## In2GaAlO6 (R3), +2.4% biaxial strain in the (0001) plane
PBEsol results
atomic volume: 11.2 Å3/atom

## Pt4PbBi2Sb (Pmm2), +3% biaxial strain in the (001) plane, other dimensions held
PBE results
average nearest-neighbour interatomic distance: 2.870 Å
smallest first-neighbour distance of lead: 2.972 Å
largest Pb–ligand distance in the first coordination shell: 2.980 Å

## GaAl2P2As (P3m1, No. 156)
PBEsol+D3(BJ) results
ΔH_f: -0.40 eV atom⁻¹

## AlB3P4 (P-43m, No. 215)
GW (G0W0 from PBE) results
computed electronic band gap: 1.60 eV

## Ca2ZrSnO6 (P4/mmm)
r2SCAN results
electron effective mass m*: 0.34 mₑ

## Pb3Sn2Se2Te3 (I4mm, No. 107), uniaxial strain ε = -3% along [110]
PET-MAD-S 1.6 (machine-learned potential) results
atomic volume: 31.4 Å3/atom

## Y2ScNb (Pmm2, No. 25)
LDA results
ΔH_f: 0.26 eV atom⁻¹

## In6PAs4Sb (P3m1), +2.4% uniaxial strain along [0001]
PET-OMat-S (machine-learned potential) results
strain energy: 4.088 meV/atom
applied uniaxial stress (σ > 0 for tension): 1.825 GPa

## cubic SrTiO3 (Pm-3m, No. 221), +1.5% (001) biaxial strain
r2SCAN results
electron effective mass m*: 0.63 mₑ
experiment: SrTiO3 (Pm-3m): electron mass 1.5 mₑ (a cyclotron mass, at a low temperature, by quantum oscillations, on electron-doped single crystals)

## YAlO3 (R-3c, No. 167), uniaxial strain ε = +1% along [0001]
PBEsol results
lattice constant a: 5.248 Å
lattice constant c: 12.72 Å
density ρ: 5.382 g/cm³
average nearest-neighbour interatomic distance: 1.958 Å
smallest first-neighbour distance of yttrium: 2.228 Å
largest Y–ligand distance in the first coordination shell: 2.228 Å
experiment: unstrained YAlO3 (perovskite, Pnma): density 5.35 g/cm³ (from unit-cell volume)

## GeTa4C4Sn (P3m1, No. 156)
MACE-MPA-0 (machine-learned potential) results
remark: without LO-TO splitting
highest phonon wavenumber at q = 0 (without LO–TO splitting): 553 cm^-1

## Cd4SSeTe2 (P3m1, No. 156), +1.5% (0001) biaxial strain
r2SCAN results
atomic volume: 31.6 Å3/atom

## Mg2Zn3O5 (Imm2, No. 44)
LDA results
electron effective mass m*: 0.25 mₑ

## HgZnTe2 (P3m1, No. 156)
SevenNet-0 (machine-learned potential) results
atomic volume: 33.0 Å3/atom

## InCuO (P4222, No. 93)
MACE-MPA-0 (machine-learned potential) results
ΔH_f: -0.52 eV atom⁻¹

## SiSn (P63mc)
LDA results
computed electronic band gap: 0.31 eV